DFT results

* Mg2Cu3As (space group R-3m): rev-vdW-DF2 energy of formation -0.16 eV per atom
* Rb3AlGa2O6 (space group C2/m): DFT-PBEsol energy of formation -1.87 eV per atom
* InB4PSb4 (space group I-4): PET-MAD-S 1.6 (machine-learned potential) energy of formation 0.29 eV per atom
* Ta2WAl3 (space group R-3m): DFT-PBEsol energy of formation -0.15 eV per atom
* AuCu2Zn (space group I-4m2): DFT-PBEsol energy of formation -0.13 eV per atom
* Cd3ZnS4 (space group Pmm2): vdW-DF-cx energy of formation -0.76 eV per atom
* Cd5S2Se3 (space group R3m): DFT (LDA) energy of formation -0.58 eV per atom
* TaV2Mo5 (space group I4/mmm): rMS-RPBEl energy of formation -0.13 eV per atom
* cubic CsCdCl3 (space group Pm-3m): DFT-PBEsol energy of formation -1.55 eV per atom [experiment: CsCdCl3 (6-layer polytype, P63/mmc): formation enthalpy = -873 kJ/mol (powder, 298.1 K, solution calorimetry)]
* Zr3S4Se2 (space group P3m1): DFT (LDA) (remark: doubtful: it includes the strain energy of another functional's geometry) energy of formation -1.57 eV per atom
* AgRhTe2 (space group R-3m): DFT-HSE06 (remark: doubtful: it includes the strain energy of another functional's geometry) energy of formation -0.42 eV per atom
* CaAlIn5 (space group P4/mmm): DFT-r2SCAN energy of formation -0.20 eV per atom